Simulation summary

| compound | symmetry | method | enthalpy of formation [eV per atom] | lab value |
|---|---|---|---|---|
| orthorhombic Bi1 O9 W3 | Cmcm | r2SCAN | -2.1 | - |
| Co2HfSi | P63/mmc | r2SCAN | -0.5 | - |
| orthorhombic Ca2 O10 Rb1 Ta3 | Amm2 | r2SCAN | -3.1 | - |
| monoclinic Cd1 Cl4 Zn1 | C2/m | r²SCAN+rVV10 | -1.4 | - |
| ThCu2 | P6/mmm | r2SCAN | -0.2 | - |
| monoclinic K2 Mn3 S4 | P2/c | r²SCAN+rVV10 | -1.3 | - |
| monoclinic As1 Ga1 Ni1 O5 | C2/c | r²SCAN+U | -1.6 | - |
| tetragonal Br6 Te1 Tl2 | P4/mnc | r²SCAN+rVV10 | -0.7 | - |
| tetragonal Au1 Cs1 Hg1 | I-42m | r2SCAN | -0.2 | - |
| Ta6SnSi2 | I4/mcm | r2SCAN | -0.3 | - |
| orthorhombic Ac1 Bi2 I1 O4 | Pmmn | r²SCAN+rVV10 | -2.0 | - |
| BiCl3 | P21/c | r²SCAN+D4 | -1.2 | BiCl3 (phase not stated): formation enthalpy = -379.1 kJ/mol (298 K) |
| monoclinic As4 Cs2 O7 | C2 | r2SCAN | -1.5 | - |
| monoclinic F4 Fe1 Tl1 | C2/c | r²SCAN+U | -2.5 | - |
| orthorhombic Be1 Co1 O4 Si1 | I212121 | r2SCAN | -2.4 | - |
| tetragonal Ni1 Se1 Ta3 | P4/mmm | r²SCAN+rVV10 | -0.4 | - |
| orthorhombic I1 O4 Pr4 Sb1 | Cmmm | PBE | -2.7 | - |
| Lu3OsC4 | Immm | r2SCAN | -0.4 | - |
| orthorhombic Dy1 Rb1 Te3 Zn1 | Cmcm | PBE | -1.1 | - |
| monoclinic Co1 F6 K3 | P2/m | r²SCAN+U | -2.7 | - |
| UNiGa2 | Cmcm | r2SCAN | -0.4 | - |
| tetragonal Cd2 F8 Zr1 | I-42m | r²SCAN0 | -3.3 | - |
| Li2TiO3 | C2/m | PBE | -2.6 | Li2TiO3 (C2/c): formation enthalpy = -1671 kJ/mol (298.15 K, National Bureau of Standards selected value) |
| tetragonal Ba4 Mo1 O12 Ta2 W1 | I41/amd | r2SCAN | -2.9 | - |
| α-WB | - | r2SCAN | -0.4 | formation enthalpy = -71.1 kJ/mol (tetragonal, 298 K) |
| monoclinic Br1 F2 O1 Pa1 | C2/m | r²SCAN+rVV10 | -3.4 | - |
| Hg3Al6S11 | P1 | r2SCAN | -1.0 | - |
| Ag3Ni2F7 | I4/mmm | r²SCAN+U | -1.7 | - |
| BaMo3S3 | P63/m | r2SCAN | -1.1 | - |
| monoclinic Ba3 Mg1 O9 Pa2 | Cm | r2SCAN | -3.5 | - |
| BaPb(CO3)2 | R3m | r²SCAN+rVV10 | -2.0 | - |
| cubic Co5 Fe4 S8 | F-43m | PBE | -0.4 | - |